DFT results

Calculations on Al₆P₅N [#157] ((0001) biaxial strain, ε = +1.2%) with GGA-PBEsol yield a perpendicular strain ε⊥ along the (0001) normal of -0.626 %.

Calculations on BaSr₂Ti₃O₉ [#164] ((0001) biaxial strain, ε = +0.75%) with GGA-PBEsol yield a perpendicular strain ε⊥ along the (0001) normal of -0.454 %.

Calculations on Cs₄HfPbCl₁₂ [#166] with GGA-PBEsol yield a formation enthalpy of -1.77 eV per atom.

With MACE-MPA-0+D3(BJ) (machine-learned potential), we obtain for La₂Se₂HI [#25] (remark: without LO-TO splitting) a maximum zone-center phonon frequency (no LO-TO splitting) of 1171 cm⁻¹.

Calculations on Ge₃Si₃N₈ [#159] with GGA-PBEsol yield an average volume per atom of 11.4 Å³/atom.

Calculations on T2-MgAl₂C₂ with DFT-LDA yield an average volume per atom of 11.1 Å³/atom. As measured, it has a volume of 11.49 Å³/atom (298 K, diffraction).

Calculations on Li₃SbO₄ (lithium orthoantimonate) [#139] ((001) biaxial strain, ε = +1.6%) with GGA-PBEsol yield an average volume per atom of 9.3 Å³/atom. Experimentally, unstrained Li3SbO4 (P2/c) has a volume of 9.49 Å³/atom (293 K, diffraction).

Calculations on NiAuPd₂In₂ [#156] (at the lattice parameters of NiAuCu₂In₂) with rSCAN yield a near-Fermi-level density of states (DOS, window half-width ≈ 0.2 eV) of 0.381 states/eV per atom.